First-principles data

When the Hf-Mn-Au compound Hf2MnAu9 [P4/mmm, tetragonal] is calculated with DFT-PBEsol, the DOS within ~0.4 eV of E_F is 0.842 states/eV per atom, the spin polarisation of the electronic states near the Fermi level is -16.71 % and the maximum atom-resolved spin moment is 4.233 Bohr magnetons. When Te-site Bi (site 2 of 4) in a sheet of TaMoTe4 (tantalum molybdenum telluride) (1/24 substitution) is calculated with HSEsol, the DOS within ~0.4 eV of E_F is 0.266 states/eV per atom. When Ca substituting for Y (next to 3 As and 3 Bi) in Y6As2SbBi3 [P-1] (1 in 18) is calculated with HISS, the DOS within ~0.4 eV of E_F is 0.121 states/eV per atom. When a neutral B interstitial in Ca2PdZn7 [P-4m2] (30-atom cell) is calculated with DFT-HSE06, the DOS within ~0.4 eV of E_F is 0.345 states/eV per atom. We ran DFT-PBEsol on Ta2WVS8 (tantalum tungsten vanadium sulfide) [P3m1, trigonal] and found that its DOS within ~0.4 eV of E_F is 0.439 states/eV per atom, its spin polarisation of the electronic states near the Fermi level is -10.62 % and its maximum atom-resolved spin moment is 1.122 Bohr magnetons. We ran DFT-PBEsol on LaRuFeSi2 (lanthanum ruthenium iron silicide) [I-4m2, tetragonal] and found that its DOS within ~0.4 eV of E_F is 0.706 states/eV per atom. We ran DFT-PBEsol on the Ti-Mn-Ru-Sn compound TiMnRuSn [F-43m, cubic] and found that its DOS within ~0.4 eV of E_F is 0.801 states/eV per atom, its spin polarisation of the electronic states near the Fermi level is -71.59 % and its maximum atom-resolved spin moment is 1.103 Bohr magnetons. We ran DFT-r2SCAN on Hf4SnAsN2 [P-6m2, hexagonal] (remark: doubtful) and found that its DOS within ~0.4 eV of E_F is 0.359 states/eV per atom. We ran DFT-HSE06 on a neutral Al-site vacancy (site 5 of 5) in Ag-Al compound Ag3Al5 [P1, triclinic] (32-atom supercell) and found that its DOS within ~0.4 eV of E_F is 0.289 states/eV per atom. When a neutral O interstitial in Nb4Cr4CN3 [Amm2] (24-atom cell) is calculated with DFT-r2SCAN, the DOS within ~0.4 eV of E_F is 0.344 states/eV per atom. We ran DFT-PBEsol on Zr-site Hf (14-fold site) in MgZr6N (magnesium zirconium nitride) [P-1, triclinic] (1/18 substitution) and found that its DOS within ~0.4 eV of E_F is 0.975 states/eV per atom. We ran r2SCAN+rVV10 on the Rh-Pd-Ga compound RhPdGa [I4mm, tetragonal] and found that its DOS within ~0.4 eV of E_F is 0.604 states/eV per atom. When Li substituting for Zn in B2 YbZn [Pm-3m] (1 in 16) is calculated with DFT-HSE06 (remark: doubtful), the DOS within ~0.4 eV of E_F is 0.557 states/eV per atom. When Ag-site Cd (site 3 of 4) in Ag-Zn-Ga compound Ag4Zn8Ga [Pmm2, orthorhombic] (25% Cd-doped) is calculated with r2SCAN+SOC, the DOS within ~0.4 eV of E_F is 0.256 states/eV per atom. When Ta-site Nb in TiTaGe (titanium tantalum germanide) [I4/mmm, tetragonal] (1/10 substitution) is calculated with DFT-HSE06, the DOS within ~0.4 eV of E_F is 0.418 states/eV per atom. When a neutral Ga-on-Ge antisite in La3FeGa3Ge2 (lanthanum iron gallium germanide) [P31m, trigonal] (27-atom supercell) is calculated with DFT-HSE06, the DOS within ~0.4 eV of E_F is 0.432 states/eV per atom. We ran DFT-r2SCAN on a neutral Cu-site vacancy (site 3 of 4) in Sc-Cu-Sn compound ScCu8Sn3 [P3m1, trigonal] (36-atom supercell) and found that its DOS within ~0.4 eV of E_F is 0.355 states/eV per atom. We ran DFT-r2SCAN on Co-site Ru in full-Heusler Co2FeAl (25% Ru-doped) and found that its DOS within ~0.4 eV of E_F is 0.450 states/eV per atom, its spin polarisation of the electronic states near the Fermi level is -15.03 %, its total spin moment m_s of the cell is 9.406 Bohr magnetons and its maximum atom-resolved spin moment is 3.009 Bohr magnetons. We ran DFT (LDA) on awaruite (Ni3Fe) and found that its DOS within ~0.4 eV of E_F is 0.997 states/eV per atom, its spin polarisation of the electronic states near the Fermi level is -57.63 % and its maximum atom-resolved spin moment is 2.747 Bohr magnetons. In experiments on Ni3Fe (Pm-3m), the ordered moment is 2.97 μB (for Fe, neutron diffraction). We ran DFT-PBEsol on Zn substituting for Al in A15 Mo3Al [Pm-3n] (1 in 8) and found that its DOS within ~0.4 eV of E_F is 0.423 states/eV per atom. When a neutral Rh-on-Pd antisite (next to 6 Pd and 6 Rh) in Rh-Pd compound Rh2Pd7 [P-31m, trigonal] (27-atom supercell) is calculated with DFT-r2SCAN, the DOS within ~0.4 eV of E_F is 1.690 states/eV per atom. We ran optPBE-vdW on Ge-site Sb in Mo4GaGeC2 [P-6m2, hexagonal] (1/4 substitution) and found that its DOS within ~0.4 eV of E_F is 0.600 states/eV per atom. When YOs3B2 (yttrium osmium boride) [P6/mmm, hexagonal] is calculated with DFT-PBEsol, the DOS within ~0.4 eV of E_F is 0.590 states/eV per atom. We ran DFT (LDA) on a neutral Nb-on-Al antisite (next to 8 Al and 4 Mo) in Ti-Nb-Mo-Al compound TiNbMo2Al12 [I4/mmm, tetragonal] (32-atom supercell) and found that its DOS within ~0.4 eV of E_F is 0.386 states/eV per atom. We ran TPSS on Ag3AsO4 (silver(I) arsenate) [P-43n, cubic] and found that its DOS within ~0.4 eV of E_F is 0.306 states/eV per atom. When the Mg-Ru-Zn compound Mg3RuZn8 [P3m1, trigonal] is calculated with r2SCAN+SOC, the DOS within ~0.4 eV of E_F is 0.234 states/eV per atom. We ran BEEF-vdW on a neutral Ca-on-Rh antisite (site 4 of 4) in Ca3Rh8In [Cm] (36-atom cell) and found that its DOS within ~0.4 eV of E_F is 0.920 states/eV per atom. We ran DFT-HSE06 on the Ti-Bi compound TiBi4 [C2/c, monoclinic] and found that its DOS within ~0.4 eV of E_F is 0.503 states/eV per atom. When La2PtPdP2 (lanthanum platinum palladium phosphide) [P-6m2, hexagonal] is calculated with DFT-HSE06, the DOS within ~0.4 eV of E_F is 0.249 states/eV per atom. When a neutral Pd-site vacancy (site 2 of 2) in Pt-Pd-Cu compound PtPd4Cu3 [Pmma, orthorhombic] (32-atom supercell) is calculated with HISS, the DOS within ~0.4 eV of E_F is 0.418 states/eV per atom. We ran DFT-HSE06 on L12 titanium trialuminide and found that its DOS within ~0.4 eV of E_F is 0.428 states/eV per atom. When Se-site P in In2TeSe [R-3m, rhombohedral] (1/7 substitution) is calculated with DFT-PBEsol, the DOS within ~0.4 eV of E_F is 0.429 states/eV per atom.